orthorhombic Cs₂SnBr₂I₄ (Imm2), uniaxial strain ∥ [001]: +1.6% by HSE06@PBE -> computed direct band gap 1.244 eV; vs experiment: Cs2SnBr2I4 (alloy, Fm-3m): optical gap = 1.4 eV (film, UV-vis-NIR absorption edge)
Pd4SiGe3 (Pm), at 10 GPa by r2SCAN -> a 5.661 Å, lattice parameter b 3.419 Å, cell length c 6.155 Å, ρ 9.362 g/cc, avg. NN distance r_NN 2.452 Å, minimum first-shell distance around Ge 2.467 Å
Na3CuO2 (Ibam), -1.6% biaxial strain in the (001) plane by PBEsol -> a 5.197 Å, lattice parameter b 10.29 Å, cell length c 5.979 Å, ρ 3.419 g/cc, avg. NN distance r_NN 2.089 Å, minimum first-shell distance around Cu 1.860 Å
trigonal MoReS₂Te₂ (P3m1), (0001) plane strained biaxially by +1% by PBE+D3(BJ) -> lattice strain Δd/d_0 of the (0001) planes -0.789 %
monoclinic ordered PdGe₀.₅Si₀.₅ (P2₁) by vdW-DF-cx -> mean density of states in a window of roughly ±0.2 eV centred on E_F 0.291 states/eV per atom
Cd6S5Se (Cm), +1% biaxial strain in the (001) plane by Stillinger-Weber (force field) -> cell volume per atom 26 Å³ per atom
tetragonal La₂PdSiO₆ (P4/mmm) by LAK (remark: doubtful) -> mean density of states in a window of roughly ±0.2 eV centred on E_F 0.109 states/eV per atom
rhombohedral Bi₃Sb₅ (R3m) by r²SCAN+D4 (remark: doubtful: it includes the strain energy of another functional's geometry) -> ΔH_f 0.0 eV atom⁻¹
trigonal Cu₃In₂AlO₆ (P-3m1), (10-10) plane strained biaxially by -1% by SevenNet-l3i5 (machine-learned potential) -> elastic strain energy 2.254 meV atom⁻¹, avg. in-plane stress (+ = tension) -2.834 GPa
4H-SiC (P63mc), +1.5% biaxial strain in the (0001) plane by PET-OMat-S (machine-learned potential) -> elastic strain energy 8.220 meV atom⁻¹, avg. in-plane stress (+ = tension) 8.098 GPa
orthorhombic Hf₃CN₂ (Immm), lattice fixed to that of Ti₃CN₂ by SCAN -> mean density of states in a window of roughly ±0.2 eV centred on E_F 0.204 states/eV per atom
trigonal VHfTaC₃ (P3m1), (0001) plane strained biaxially by +1.5% by PET-OMAD-S (machine-learned potential) -> cell volume per atom 11 Å³ per atom
hcp nickel (P6₃/mmc) by PBE -> cell volume per atom 11 Å³ per atom; vs experiment: Ni (Fm-3m): volume = 10.94 Å³/atom (diffraction)
cubic Ca₂OsH₆ (Fm-3m) by PBEsol (remark: without LO-TO splitting) -> highest-frequency Γ mode without LO–TO splitting 1940 cm^-1
trigonal ordered ZnS₀.₅Se₀.₅ (P3m1) by PBE -> lowest ω_opt(Γ) (< 0 if imaginary) 59.32 cm^-1
rhombohedral AlB₃N₂Sb₂ (R3m) by PBEsol -> mean density of states in a window of roughly ±0.2 eV centred on E_F 0.117 states/eV per atom
trigonal Sc₂InGaO₆ (P-3m1) by WC (remark: doubtful: it includes the strain energy of another functional's geometry) -> ΔH_f -2.5 eV atom⁻¹
HfSnS2Se2, sheet, +3% uniaxial strain in its plane, at right angles to a shortest lattice vector, other dimensions held by HSE06 (remark: doubtful) -> electron affinity χ 6.0 eV
monoclinic dicopper tin trisulfide, (001) plane strained biaxially by -2% by r²SCANh -> computed direct band gap 0.495 eV
Ag (silver) by PBE -> elastic tensor component C44 43.86 GPa, Voigt-Reuss-Hill Poisson ratio ν_VRH 0.359, longitudinal sound speed in the polycrystalline material 3.619 km s⁻¹, transverse wave speed c_T in a polycrystalline solid 1.698 km s⁻¹, Θ_D (elastic) 217.9 K; vs experiment: C44 = 44 GPa (fcc, single crystal), Poisson's ratio = 0.38 (bulk), longitudinal speed of sound = 3.6 km/s (isotropic), transverse speed of sound = 1.59 km/s (293 K, isotropic solid), Debye temperature = 215 K (fcc)
tetragonal LaRu₂As₂ (I4/mmm), lattice fixed to that of LaRu₂Si₂ by PBEsol -> mean density of states in a window of roughly ±0.2 eV centred on E_F 0.456 states/eV per atom
rutile magnesium fluoride (P4₂/mnm), uniaxial strain ∥ [110]: -0.8% by vdW-DF-C09 -> computed direct band gap 6.873 eV; vs experiment: unstrained MgF2 (P42/mnm): optical gap = 11.8 eV (single crystal)
tetragonal SbCrO₃ (P4mm), at 6 GPa by r2SCAN (remark: doubtful) -> mean density of states in a window of roughly ±0.2 eV centred on E_F 0.045 states/eV per atom, spin polarisation of the electronic states near the Fermi level 80.86 %
trigonal EuSnNSb (P3m1) by r2SCAN (remark: doubtful: it includes the strain energy of another functional's geometry) -> ΔH_f -0.1 eV atom⁻¹